CuMo (space group #11), lattice parameters set to MoAg values
functional: HSE12s+SOC
remark: doubtful
mean Fermi velocity: 5.293 10⁵ m/s

Mg$_{2}$PRb$_{2}$Sb (space group #99)
functional: BLYP
volume: 32.7 Å³/atom

CHf$_{2}$Ir$_{6}$ (space group #225)
functional: r2SCAN meta-GGA
volume: 14.4 Å³/atom

MgS$_{2}$SeTe$_{2}$Zn$_{4}$ (space group #8)
functional: r²SCAN+D3(BJ)
remark: doubtful: it includes the strain energy of another functional's geometry
formation energy: -0.88 eV/atom

LuNNiSi (space group #129)
functional: DFT (PBEsol)
bulk modulus: 170 GPa

TiNb2GaC3 (space group R3m)
functional: DFT (PBEsol)
remark: doubtful: the cell is unstable against strain in DFT
elastic constant C11: 353.8 GPa
elastic constant C12: 122.4 GPa
elastic constant C13: 141.4 GPa
elastic constant C33: 246.2 GPa
elastic constant C44: -63.30 GPa

B$_{4}$HfNi$_{4}$Zr (space group #65), under +2.4% shear between [001] and [010]
functional: r2SCAN meta-GGA
computed band gap: 0.00 eV

stannite-type Cu$_{2}$S$_{4}$SnZn
functional: r2SCAN meta-GGA
formation energy: -0.59 eV/atom
experimental value: Cu2S4SnZn (I-4): formation enthalpy -467.6 kJ/mol, or -0.6058 eV/atom

Co$_{5}$Ni$_{2}$Pt (space group #139)
functional: EAM (force field)
volume: 11.3 Å³/atom

CdMg2S3 (space group Cc)
functional: r2SCAN meta-GGA
highest zone-centre vibration of the computed cell: 348.8 cm⁻¹

ScZrPd4Ga2 (space group P-6m2)
functional: MACE-MPA-0 (machine-learned potential)
formation energy: -0.80 eV/atom

IrPtW$_{2}$ (space group #123)
functional: DFT (PBEsol)
remark: without LO-TO splitting
highest zone-center phonon frequency: 194 cm-1

CdSbSe$_{3}$ (space group #148)
functional: DD-r²SCANH
computed band gap: 1.38 eV

ordered Sr$_{0.5}$Ca$_{0.5}$O (space group #141), uniaxially strained by +3% along [110]
functional: r2SCAN meta-GGA
remark: without LO-TO splitting
highest zone-center phonon frequency: 364 cm-1

Al5P3AsSb (space group R3m)
functional: r2SCAN meta-GGA
remark: without LO-TO splitting
highest zone-center phonon frequency: 454 cm-1

AlCaCu (space group #187)
functional: PET-OMat-S (machine-learned potential)
remark: doubtful: it relaxed to a cell whose proportions differ from the given one's by over 8%
elastic Debye temperature: 313.8 K